Compound; Space group; System; Functional; Remark; Result; lab value
Y2SnC; P6_3/mmc; -3.6% uniaxial deformation along [11-20]; HSE06; -; computed energy band gap 0.00 eV; -
Pt6Co5Si; Cmmm; -; r2SCAN; -; cell volume per atom 13.4 Å3/atom; -
Ni6AlTe2; I4mm; +1.5% uniaxial deformation along [001]; MS-PBEl; -; DOS near EF (about ±0.2 eV) 0.597 states/eV per atom; -
ReCoGe; P-62m; -; LDA; -; magnetic moment per atom 0.00 μB/atom; -
PdNi7Si8; Cm; +1% biaxial strain in the (010) plane; r2SCAN; -; "DOS near EF (about ±0.4 eV) 0.283 states/eV per atom; strain energy 1.240 meV per atom; average in-plane stress (tensile positive) 1.197 GPa"; -
Fe6NiPtN2; I4/mmm; -; BEEF-vdW; -; magnetic moment per atom 1.63 μB/atom; -
Ti2Pd2GaSb; Ama2; -; r2SCAN; -; directional harmonic mean hole mass ⟨1/mh*⟩⁻¹ 0.930 m_e; -
Ti2Nb2FeAl7; Imm2; -; PBEsol; -; DOS near EF (about ±0.4 eV) 0.620 states/eV per atom; -
TaMoSi2C4; P3m1; P3m1 ordering, 40% unlike pairs; PBEsol; -; cell volume per atom 11.9 Å3/atom; -
CsBH2F2; P1; -; SevenNet-l3i5 (machine-learned potential); -; "G_VRH 4.47 GPa; E_Hill 11.80 GPa; maximum phonon frequency at Γ (simulation cell) 2345 cm^-1; energy difference ΔE with respect to the Imm2 ordered configuration -1.194 meV per atom; VRH Poisson's ratio 0.320; longitudinal wave velocity of the polycrystalline aggregate 2.491 km/s"; -
NbMoSe4; P-3m1; -1% uniaxial deformation along [11-20]; r2SCAN+D3(BJ); -; "DOS near EF (about ±0.4 eV) 0.380 states/eV per atom; strain energy 1.143 meV per atom; uniaxial stress (tension positive) -1.567 GPa"; -
Hf2TiCrN4; Imma; Imma ordering, 62% unlike pairs; MACE-MPA-0 (machine-learned potential); -; "isotropic aggregate VS 3.202 km/s; Debye temperature from elastic constants 486.0 K"; -
In6P3AsSb2; P3m1; -; r2SCAN; -; bulk elastic modulus 56 GPa; -
Mg2NiGa3; R-3m; -; SevenNet-l3i5 (machine-learned potential); -; bulk elastic modulus 82 GPa; -
Ca2ZnWO6; R3; -; r2SCAN; -; E_f -2.70 eV per atom; -
Sc4IrCu3; P4/mmm; -; PBEsol; -; DOS near EF (about ±0.4 eV) 0.736 states/eV per atom; -
CrIr2Sn; Fm-3m; -; HSE06; -; magnetic moment per atom 1.02 μB/atom; -
Rb2PbHfSe4; P1; -; evGW0@r2SCAN; -; computed energy band gap 2.06 eV; -
cubic SnTe; -; -; HSE06; -; computed energy band gap 0.23 eV; band gap = 0.18 eV (NaCl type, at L)
Pd2Au5AgHg; P-1; P-1 ordering, 100% unlike pairs; r2SCAN-L; doubtful: it includes the strain energy of another functional's geometry; energy difference ΔE with respect to the Cm ordered configuration -0.004 meV per atom; -
Mn5B2; C2/c; +3% uniaxial deformation along [010]; HSE06; doubtful: the result may owe much to the strain of another method's geometry; magnetic moment per atom 2.14 μB/atom; -
Ga3Al3Sb2PAs3; Cm; +1.5% uniaxial deformation along [100]; optB88-vdW; -; computed energy band gap 0.96 eV; -
CaLaIn4; F-43m; -; HSE06; without LO-TO splitting; top zone-centre optical mode 188 cm^-1; -
C8H6N2S6; P2_1/c; -; r2SCAN+D3(BJ); doubtful: two programs disagree under rVV10; lattice constant a 4.028 angstrom; a = 4.046, b = 9.986, c = 14.858 Å (single crystal, 150 K, single-crystal X-ray diffraction, on the paper's own axes)